With HSE, we obtain for ScSbSe [P4/nmm] a calculated band gap of 0.0 eV.
Calculations on the (001) surface of Zr3Te2 [I4/mmm] with r²SCAN+D4 yield a WF of 4.2 eV.
With the study of a defect (r²SCAN+rVV10, against HSE06's band edges), we obtain for In on Mg's site in MgHg2S3 [Imm2] a ΔH_f of the defect at E_F = E_VBM + E_g/2 in its most favorable growth limit of -0.52 eV and a ΔH_f of the defect at E_F = E_VBM + E_g/2 on its energetically preferred site, in its most favorable growth limit of -0.52 eV.
Calculations on MgTiN2 [R32] with r²SCAN yield a net magnetization of 0.0 Bohr magnetons per atom.
With GW (G₀W₀@r²SCAN), we obtain for AlSiCN [P3m1] (start: r²SCAN) a calculated band gap of 4.9 eV.
With r²SCAN+rVV10, we obtain for KAsSe2 [Cc] a formation energy of -0.7 eV per atom.
With r²SCAN, we obtain for TiPt2Cu [P4/mmm] a formation energy of -0.7 eV per atom.
Calculations on Cu7Ge [Pmmn] with r²SCAN yield a formation energy of 0.0 eV per atom.
With r²SCAN, we obtain for RbC4N5 [P2_1/c] a formation energy of 0.1 eV per atom.
Calculations on BaIrGa3 [Imma] with RPBE (remark: −1.19 eV on another face) yield a ΔE_ads(CO) at the RPBE level of -0.95 eV.
With r²SCAN, we obtain for Cs5GeAs3 [Pnma] an atomic volume of 40 Å³/atom. Measurements on Cs5GeAs3 (Pnma) find a volume of 39.18 Å³/atom (diffraction).
With r²SCAN+U, scaled to measurement, we obtain for cadmium dichloride [R-3m] a r²SCAN+U emission energy E_em of Mn²⁺ of 1.88 eV.
Calculations on an Ag atom occupying a Ga lattice site (AgGa) in Ga3AlN4 [Cm] with r²SCAN, against HSE06's band edges yield a donor CTL below the CB minimum of 2.92 eV.
Calculations on Nb3C2 [Immm] with r²SCAN yield a B_0 of 234 GPa.
With r²SCAN, we obtain for the (11-22) surface of Nb2Be3Al [P6_3/mmc] a γ_surf of 2.6 J m⁻².
Calculations on Heusler Cu2MnSn with r²SCAN yield a G-modulus of 30 GPa and a Young's modulus of elasticity of 83 GPa.
Calculations on CsC2AsH6Se2 [C2/c] with HSE yield a net magnetization of 0.0 Bohr magnetons per atom.
Calculations on the (041) surface of Sc5Sn [Cmcm] with r²SCAN yield a γ_surf of 1.2 J m⁻².
Calculations on CaGa2I6 [R3] with r²SCAN+rVV10 yield a density ρ of 4.37 g/cm³ and a cohesion energy of 2.85 eV per atom.
Calculations on Sr5Ca3Si4 [Pm] with HSE yield a calculated smallest valence-to-conduction band separation at the same k-point of 0.84 eV and a calculated band gap in the presence of spin-orbit coupling of 0.83 eV.
With r²SCAN, with HSE06's ε∞, we obtain for Nd2NiCoO6 [P2_1/c] an ε_s of 19.
Calculations on FeB-type YPt [Pnma] (compare: elements) with BEEF-vdW yield an E_f (BEEF-vdW) of -1.266 eV per atom and a BEEF-vdW ensemble standard deviation of the formation energy of 0.192 eV per atom. Measurements on it find a formation enthalpy of -1.078 eV/atom (powder, direct synthesis calorimetry at 1473 K).
Calculations on SrGe2O5 [Cmce] with a search for surface states (r²SCAN) yield a calculated extent of unoccupied surface states into the band gap of 0.00 eV, a calculated energy by which filled surface states extend into the bandgap of 0.00 eV and a calculated energy range of the band gap covered by surface states of 0.00 eV.
With HSE, we obtain for Ca2ZrTiGe2O10 [P-1] a calculated smallest valence-to-conduction band separation at the same k-point of 5.08 eV.